Computed values

mBJ gives Li2NiW2O8 (P-1) (+2% biaxial strain in the (010) plane, other dimensions held) a highest spin moment of any atom of 1.830 Bohr magnetons. Experiment gives unstrained Li2NiW2O8 (triclinic, P-1) an ordered moment of 1.8 μB (for Ni, 1.5 K, neutron powder diffraction). GGA-PBEsol predicts that ordered Hg0.8Zn0.2Se (R3m) (-1% uniaxial strain along [0001]) has a ΔE vs. the undeformed cell of 0.572 meV/atom and a stress along the uniaxial loading direction (positive for tension) of -0.639 GPa. GLLB-SC predicts that CsKH6SnO6 (R3) (+2% biaxial strain in the (0001) plane) has a calculated smallest valence-to-conduction band gap at the same k-point of 6.943 eV. GGA-PBE gives ZrNb2CrN4 (Cm) a ⟨d⟩ from the Cr site to its 6 NNs of 2.147 Å. SevenNet-l3i5 (machine-learned potential) predicts that NaAlPb (P4/nmm) has a softest optical mode frequency at q = 0 (negative if unstable) of -43.33 cm-1. GGA-PBEsol predicts that LaScO3 (P3m1) (at 3 GPa) has an electron effective mass m* of 1.02 mₑ. GGA-PBE predicts that K2NiF6 (Fm-3m) has a crystal density of 2.943 g/cm³, a mean nearest-neighbor separation of 2.061 Å, a lattice parameter a of 8.273 Å and a ⟨d⟩ from the K site to its 12 NNs of 2.936 Å. As measured, it has a = 8.11 Å (cubic). GGA-PBE predicts that HfZr2CN2 (Imm2) (+1.8% shear strain between [001] and [100]) has a DOS within ~0.2 eV of EF of 0.284 states/eV per atom, a ΔE vs. the undeformed cell of 2.456 meV/atom and a shear component of the stress tensor of 3.591 GPa.